{"formula": "VCrB2", "sg": "Amm2", "case": "3 + 3 superlattice", "xc": "PET-OMat-S (machine-learned potential)", "formation energy per atom [eV per atom]": -0.69}
{"formula": "Ga3InN2As2", "sg": "P-4m2", "xc": "rMS-RPBEl", "remark": "doubtful: it includes the strain energy of another functional's geometry", "formation energy per atom [eV per atom]": 0.03}
{"formula": "Zr3Hf3CN", "sg": "P3", "case": "1 + 1 superlattice", "xc": "DFT-r2SCAN", "formation energy per atom [eV per atom]": -0.79}
{"formula": "ZrTiTaVN2", "sg": "Pmm2", "case": "1 + 1 superlattice", "xc": "DFT-r2SCAN", "formation energy per atom [eV per atom]": -1.29}
{"formula": "matlockite-type BaFI", "xc": "WC", "remark": "doubtful: it includes the strain energy of another functional's geometry", "formation energy per atom [eV per atom]": -2.99}
{"formula": "NbNi3", "sg": "P63/mmc", "xc": "DFT-HSE06", "remark": "doubtful: it includes the strain energy of another functional's geometry", "formation energy per atom [eV per atom]": -0.22, "experiment": "NbNi3 (Pmmn): formation enthalpy = -127.2 kJ/mol (powder, calorimetry)"}
{"formula": "antifluorite dimagnesium carbide", "xc": "PET-OMat-S (machine-learned potential)", "formation energy per atom [eV per atom]": 0.22}
{"formula": "RuTaSi", "sg": "P-6m2", "xc": "DFT (LDA)", "remark": "doubtful: it includes the strain energy of another functional's geometry", "formation energy per atom [eV per atom]": -0.53}
{"formula": "ZnCsAs", "sg": "P63/mmc", "xc": "WC", "remark": "doubtful: it includes the strain energy of another functional's geometry", "formation energy per atom [eV per atom]": -0.43}
{"formula": "Ca2PN3", "sg": "Cmc21", "xc": "DFT-r2SCAN", "formation energy per atom [eV per atom]": -1.27}
{"formula": "Sn2AuCuU2", "sg": "P-3m1", "case": "2 + 2 superlattice", "xc": "rVV10", "remark": "doubtful: it includes the strain energy of another functional's geometry", "formation energy per atom [eV per atom]": -0.11}
{"formula": "ReMoB2", "sg": "P2/c", "case": "2 + 2 superlattice", "xc": "DFT-PBEsol", "formation energy per atom [eV per atom]": -0.35}
{"formula": "NaLiTa2O6", "sg": "R3", "case": "1 + 1 superlattice", "xc": "SCAN", "formation energy per atom [eV per atom]": -2.93}
{"formula": "TiCaSb2", "sg": "R-3m", "xc": "DFT-PBEsol", "formation energy per atom [eV per atom]": -0.67}
{"formula": "ZrSnPt2S2Se6", "sg": "Pm", "case": "2 + 2 superlattice", "xc": "r2SCAN+rVV10", "remark": "doubtful: it includes the strain energy of another functional's geometry", "formation energy per atom [eV per atom]": -0.74}
{"formula": "AlTiRu4Nb2", "sg": "P4/mmm", "case": "2 + 2 superlattice", "xc": "PET-OMat-S (machine-learned potential)", "formation energy per atom [eV per atom]": -0.51}